With optB88-vdW, we obtain for Sr₂FeO₂F₂ (I4/mmm) (-3.6% uniaxial strain along [110], other dimensions held) a density of states within about 0.2 eV of the Fermi level of 0.330 states/eV per atom, a spin polarisation near the Fermi level of -73.28 % and a largest spin moment on one atom of 2.865 μB.

Calculations on MgCd₂HgS₄ (Pm) (+1.2% uniaxial strain along [001]) with PBEsol yield an energy relative to the unstrained cell of 0.518 meV/atom and a uniaxial stress, positive in tension of 0.576 GPa.

With PBEsol, we obtain for Ba₅In (P4/mmm) a volume of 51.1 Å³/atom.

With HSE06, we obtain for YNiSi (P-6m2) (remark: doubtful: it includes the strain energy of another functional's geometry) a formation energy of -0.82 eV/atom.

With r2SCAN, we obtain for ScGa₂N₃ (Cmc2₁) (remark: without LO-TO splitting) a highest zone-center phonon frequency of 718 cm-1.

With PBEsol, we obtain for TaPt₂ (Cmcm) (+0.75% uniaxial strain along [100]) a volume of 15.9 Å³/atom. As measured, unstrained TaPt2 (Cmcm) has a volume of 15.90 Å³/atom (diffraction).

Calculations on CaYCu₄ (F-43m) with LDA (remark: without LO-TO splitting) yield a highest zone-center phonon frequency of 235 cm-1.

Calculations on ScBiSe (I4/mmm) with SOGGA11 yield a formation energy of -0.99 eV/atom.